Computed values

With rVV10, we obtain for HgBa₂S₅ (space group Pnma) a formation enthalpy of -1.24 eV/atom.
With revPBE, we obtain for CdCs₂Ge₃Se₈ (space group P2₁2₁2₁) (remark: it relaxed far from the starting structure) a formation enthalpy of -0.64 eV/atom.
With PET-MAD (a learned potential that was trained on r²SCAN), at its own relaxed structure and not DFT's, we obtain for scheelite calcium wolframate a formation enthalpy of -2.88 eV/atom. Measurements on it find a formation enthalpy of -387 kcal/mol (298 K).
With MS2, we obtain for ceria (ceric oxide) (space group Fm3̄m) a formation enthalpy of -3.52 eV/atom. Experiment gives it a formation enthalpy of -1088.7 kJ/mol (298 K).
With MS2, we obtain for tetragonal bismuth(III) oxyiodide a formation enthalpy of -0.97 eV/atom.
With r²SCANh, we obtain for honeycomb lithium iridate a formation enthalpy of -1.56 eV/atom.
With HSEsol, we obtain for LiV3O8 (space group P21/m) a formation enthalpy of -2.42 eV/atom.
Calculations on zinc-blende gallium(III) antimonide with PET-OMat (a learned potential that was trained on PBE), at its own relaxed structure and not DFT's yield a formation enthalpy of -0.14 eV/atom. In experiments on GaSb (F-43m), the formation enthalpy is -41.84 kJ/mol, or -0.2168 eV/atom (298 K).
Calculations on beryllium hexaaluminate (BeAl₆O₁₀) (space group P2₁/c) with DFT (LDA) yield a formation enthalpy of -3.37 eV/atom. When BeAl6O10 (phase not stated) is measured, the formation enthalpy is -5624 kJ/mol (298 K).
With B3LYP, we obtain for calcium gadolinium oxoborate (Ca₄GdO(BO₃)₃) (space group Cm) a formation enthalpy of -3.27 eV/atom.
With B3LYP, we obtain for alpha-Mg3Bi2 (space group P-3m1) a formation enthalpy of -0.40 eV/atom. As measured, it has a formation enthalpy of -126.8 kJ/mol.
Calculations on NiLuSi₃ (space group Cmmm) with r²SCAN0 yield a formation enthalpy of -0.68 eV/atom.
Calculations on CuBa₂TeO₆ (space group C2/m) with HSE06, corrected for spin-orbit coupling yield a formation enthalpy of -1.85 eV/atom.
With revTPSS, we obtain for half-Heusler BiPdLa a formation enthalpy of -0.95 eV/atom.
With AM05, we obtain for D019 CdMg₃ a formation enthalpy of -0.08 eV/atom. In the lab, CdMg3 (P63/mmc) shows a formation enthalpy of -22.6 kJ/mol for CdMg3 (298 K).
Calculations on corundum-type dirhodium trioxide with HSE06+D3 yield a formation enthalpy of -0.84 eV/atom. Measurements on Rh2O3 (phase not stated) find a formation enthalpy of -91.5 kcal/mol (298 K).
With PET-OMATPES (a learned potential that was trained on r²SCAN), at its own relaxed structure and not DFT's, we obtain for ferrous chromite (FeCr₂O₄) (space group Fd3̄m) a formation enthalpy of -2.18 eV/atom. When it is measured, the formation enthalpy is -1454 kJ/mol (cubic).
Calculations on Zr5Ge3 (space group P63/mcm) with BEEF-vdW, with its ensemble's spread yield a formation enthalpy of -0.78 eV/atom.
With rVV10, we obtain for PdSc (space group Pm3̄m) a formation enthalpy of -0.89 eV/atom. Experimentally, it has a formation enthalpy of -178.6 kJ/mol (powder, direct synthesis calorimetry).
With r²SCAN+rVV10, corrected for spin-orbit coupling, we obtain for Ba₄NaSb₃O₁₂ (space group Im3̄m) a formation enthalpy of -2.45 eV/atom.
With revTPSS, we obtain for sulvanite VCu₃S₄ (space group P4̄3m) a formation enthalpy of -0.51 eV/atom.
Calculations on Th2Se5 (space group Pbcn) with r²SCAN0 yield a formation enthalpy of -1.91 eV/atom.
Calculations on CdK₃B₅O₁₀ (space group P2₁/c) with BEEF-vdW yield a formation enthalpy of -2.25 eV/atom.
With r²SCANh, we obtain for Au₃Y (space group Pmmn) a formation enthalpy of -0.75 eV/atom.